Simulation summary

Task: estimate the LDA (VWN) result for Co5Ni2Cu in P3m1 (on the lattice of Co5Ag2Cu).
Answer: D(E) averaged from about 0.2 eV below to about 0.2 eV above E_F 1.098 states/eV per atom, spin polarization ratio near the Fermi energy -67.57 % and largest local spin magnetic moment μ_spin 1.792 μB

Q: What does LDA give for Mo2CoS4 in No. 12 (biaxially strained by +1% in the (010) plane)?
A: The D(E) averaged from about 0.2 eV below to about 0.2 eV above E_F is 0.527 states/eV per atom.

Q: What does r²SCAN give for YSc2N3 in P-3m1 (+1% uniaxial strain along [0001]) (remark: without LO-TO splitting)?
A: The highest Γ-point phonon frequency is 631 cm-1.

Task: estimate the LDA result for Pb2TiMoO6 in No. 225 (at the lattice parameters of Ba2TiMoO6) (remark: doubtful).
Answer: largest local spin magnetic moment μ_spin 0.000 μB

Q: What does GGA-PBEsol give for GeSi7 in R3m (-1.5% biaxial strain in the (0001) plane) (remark: doubtful: the gap is so narrow that the bands may be inverted)?
A: The electron effective mass is 0.27 m₀.

Task: estimate the r²SCAN result for pyrite-type ruthenium ditelluride (P = 6 GPa).
Answer: mean atomic volume 21.3 Å3/atom
Experimentally, RuTe2 (Pa-3) at ambient pressure has a volume of 21.75 Å³/atom (diffraction).

Q: What does LAK give for BaBi2 in No. 63 (remark: doubtful: it includes the strain energy of another functional's geometry)?
A: The E_f is -0.61 eV per atom.

Q: What does LDA give for Ga2SeS in No. 156 (ε_[1-100] = +3%, uniaxial)?
A: The calculated direct band gap is 0.602 eV.

Task: estimate the GGA-PBE result for CaCu5-type LaCo5 (biaxially strained by +1% in the (0001) plane).
Answer: strain along the (0001) plane normal -1.017 %

Q: What does WC give for TiMoCoAl in No. 47 (+3% biaxial strain in (010), no Poisson relaxation)?
A: The D(E) averaged from about 0.2 eV below to about 0.2 eV above E_F is 1.148 states/eV per atom, the avg. Fermi velocity v_F is 2.897 10⁵ m/s, the E_strain is 29.28 meV/atom and the mean in-plane normal stress in the tension-positive convention is 10.97 GPa.

Q: What does GGA-PBEsol give for IrPtSi2 in P21/m?
A: The shortest Ir–neighbor distance in the first coordination shell is 2.395 Å and the longest Ir bond length in the first coordination shell is 2.991 Å.

Q: What does vdW-DF-cx give for In2Ga6Te3Se5 in No. 156 (P = 1 GPa)?
A: The electron effective mass is 0.06 m₀.

Q: What does GGA-PBEsol give for ScInN2 in Pm?
A: The cell length a is 5.601 Å, the b-axis length is 3.243 Å, the lattice parameter c is 7.856 Å, the mass per unit volume is 6.556 g/cm^3, the average distance from each atom to its closest neighbor is 2.252 Å and the interaxial angle β in the conventional cell is 90.16 °.

Q: What does GGA-PBE give for Fe3GaO6 in No. 146 (biaxially strained by +0.5% in the (0001) plane)?
A: The cell length a is 5.072 Å, the lattice parameter c is 13.76 Å, the mass per unit volume is 5.415 g/cm^3, the average distance from each atom to its closest neighbor is 1.942 Å, the shortest Fe–neighbor distance in the first coordination shell is 1.930 Å and the longest Fe bond length in the first coordination shell is 2.169 Å.

Task: estimate the revTPSS result for a two-dimensional crystal of germanium(II) selenide (uniaxial strain of +0.75% parallel to the shortest primitive vector).
Answer: hole effective mass (harmonic mean over directions) 0.114 m₀

Q: What does PET-MAD-S 1.6 (machine-learned potential) give for YSc3Al3N7 in R3m (+3.6% biaxial strain in the (0001) plane)?
A: The E_strain is 40.36 meV/atom and the mean in-plane normal stress in the tension-positive convention is 16.21 GPa.